Simulation summary

Crystal & Symmetry & Case & Functional & Remark & Result & measured \\
\hline
K$_{2}$Ta$_{2}$WO$_{9}$ & P4mm & - & r²SCAN & - & theoretical band-gap energy 0.00 eV & - \\
Na$_{2}$CdGe & Cmcm & - & r²SCAN & - & magnetization M 0.00 Bohr magnetons per atom & - \\
LaBe$_{2}$N$_{2}$ & I4/mcm & - & r²SCAN & - & theoretical band-gap energy 0.00 eV & - \\
NaLaCdF6 & P3 & - & HSE & - & theoretical minimum direct energy gap 7.30 eV; ρ$_{calc}$ 5.38 g/cc; energy above the lowest-energy combination of other phases 19 meV per atom & - \\
Na$_{2}$Ag$_{2}$F$_{13}$ & P1 & - & r²SCAN & - & site magnetic moment (max.) 0.73 μB; μ_0M_s 0.05 T; ferromagnetic stabilization energy relative to the lowest competing magnetic order 0.0 meV per magnetic atom & - \\
UVF$_{6}$ & R-3 & - & r2SCAN+U & - & site magnetic moment (max.) 2.21 μB; μ_0M_s 0.46 T; ferromagnetic stabilization energy relative to the lowest competing magnetic order 10 meV per magnetic atom & - \\
Mn$_{7}$O$_{12}$ & P-1 & - & r2SCAN+U & - & ρ$_{calc}$ 4.62 g/cc & - \\
Cs$_{3}$Ca$_{2}$Br$_{4}$Cl$_{3}$ & I4/mmm & - & r2SCAN0 & - & magnetization M 0.00 Bohr magnetons per atom & - \\
Sc$_{3}$Ta$_{2}$N$_{6}$ & C2/m & - & r²SCAN & - & atomic volume 11.6 A^3/atom & - \\
TiVC$_{2}$ & R-3m & temperature: 3200 & PET-MAD, by classical dynamics at 300 K & - & linear thermal expansivity at 300 K by molecular dynamics using a universal machine-learned force field 10.8 10⁻⁶/K & - \\
Ca$_{2}$MnSbO$_{6}$ & P2$_{1}$/m & - & r²SCAN & - & site magnetic moment (max.) 3.26 μB; μ_0M_s 0.00 T; ferromagnetic stabilization energy relative to the lowest competing magnetic order -8 meV per magnetic atom & - \\
Mn6P2Se3 & R-3m & - & r2SCAN+rVV10 & - & theoretical band-gap energy 0.23 eV & - \\
Si$_{7}$C & I-42m & - & GGA-PBE & - & theoretical minimum direct energy gap 0.38 eV & - \\
Rb$_{2}$LiLaCl$_{6}$ & P2$_{1}$/c & - & TASK & - & theoretical band-gap energy 5.93 eV & - \\
GdScGe & Pnma & - & r²SCAN & - & ΔE$_{f}$ -0.87 eV atom⁻¹ & - \\
Cu2Mn3F10 & P1 & - & r2SCAN+U & - & atomic volume 12.3 A^3/atom & - \\
Mn2CoSb2 & Ibam & - & a learned potential, on a structure that the potential relaxed and DFT didn't & - & MLIP-relaxed volume (no DFT relaxation) 18.61 A^3/atom; E$_{f}$ (MLIP energy and geometry, not DFT-relaxed) -0.137 eV atom⁻¹; energy relative to competing phases from a machine-learning potential, on a geometry optimized with the potential but not with DFT 62 meV per atom & - \\
CuAuBr4 & P42/m & - & r2SCAN+rVV10 & - & atomic volume 29.1 A^3/atom & - \\
ZnFe(CO$_{3}$)$_{2}$ & R-3 & - & r2SCAN+U & - & site magnetic moment (max.) 3.51 μB; μ_0M_s 0.00 T; ferromagnetic stabilization energy relative to the lowest competing magnetic order -1 meV per magnetic atom & - \\
ilmenite-type NiTiO$_{3}$ & - & - & r2SCAN+rVV10 & - & atomic volume 9.9 A^3/atom & volume = 10.08 Å³/atom (diffraction) \\
BiCdO$_{2}$Cl & I4mm & - & r2SCAN+rVV10 & - & atomic volume 17.7 A^3/atom & BiCdO2Cl (P21/m): volume = 18.65 Å³/atom (293 K, diffraction) \\
alpha-Mg$_{3}$Sb$_{2}$ & - & - & HSEsol & - & theoretical minimum direct energy gap 1.76 eV; ρ$_{calc}$ 4.11 g/cc & density = 4.088 g/cm³ (α) \\
RbHoCl4 & P2/c & - & HSE & 4f levels left out & theoretical minimum direct energy gap 6.68 eV & - \\
CsMgAs & P6$_{3}$/mmc & - & r2SCAN+rVV10 & - & atomic volume 34.1 A^3/atom & - \\